Calculated properties

PBE+D3(BJ) predicts that ordered GaTe0.25Se0.75 [P3m1] has a unit cell dimension a of 3.857 Å, a unit-cell parameter c of 16.11 Å, a theoretical density of 5.145 g/cc, a mean nearest-neighbour distance of 2.492 Å, a shortest center-to-vertex distance in the Ga coordination polyhedron of 2.444 Å and a longest Ga–neighbour distance in the first coordination sphere of 2.621 Å. PBEsol predicts that LaNb2O8Sc [I-4] has a V/N of 12 Å^3/atom. PW91 predicts that LiTaO3 [Cmcm] has a V/N of 14 Å^3/atom. When LiTaO3 (R3c) is measured, the volume is 10.57 Å³/atom (293 K, diffraction). LDA gives CuMgS2 [P-4m2] (remark: without LO-TO splitting) a highest Γ-point phonon frequency of 363 1/cm. PBEsol gives CoMnNi3Pd3 [P-4m2] ((001) plane strained biaxially by +1%) a V/N of 12 Å^3/atom. MACE-MPA-0 (machine-learned potential) predicts that Al2GaP2Sb [P3m1] (remark: without LO-TO splitting) has a highest Γ-point phonon frequency of 437 1/cm. PBE+D3(BJ) gives MoS2TaTe2 [P-6m2] a formation energy per atom of -0.7 eV/atom. PBE predicts that ordered AlP0.25As0.75 [Pmm2] (remark: doubtful) has a direction-averaged hole mass mh (harmonic mean) of 0.268 m₀. PET-OMat-S (machine-learned potential) gives BiNaSeTe [P3m1] a V/N of 38 Å^3/atom. PBEsol predicts that CCrNTa [Pmm2] has a V/N of 10 Å^3/atom. PBE+D3(BJ) predicts that ordered TlAlS0.5Se1.5 [P3m1] has a V/N of 26 Å^3/atom. SevenNet-0+D3(BJ) (machine-learned potential) predicts that InScO3 [R3m] has a V/N of 13 Å^3/atom. PW91 predicts that Sn3ZnS4 [P3m1] (remark: doubtful: it relaxed to a cell whose proportions differ from the given one's by over 8%) has a direction-averaged hole mass mh (harmonic mean) of 0.684 m₀. PBEsol gives Ca2TiMoO6 [P4/mmm] a V/N of 12 Å^3/atom. r2SCAN gives Co2RhNiP2 [P-62m] (+2% uniaxial strain along [0001], other dimensions held) (remark: doubtful) an electronic density of states near the Fermi level (within about 0.4 eV) of 0.599 states/eV per atom and a spin polarisation of the electronic states near the Fermi level of -53.95 %. LDA gives ordered ZnSn0.5Ge0.5O3 [R3] ((0001) plane strained biaxially by +1.5%) a V/N of 10 Å^3/atom.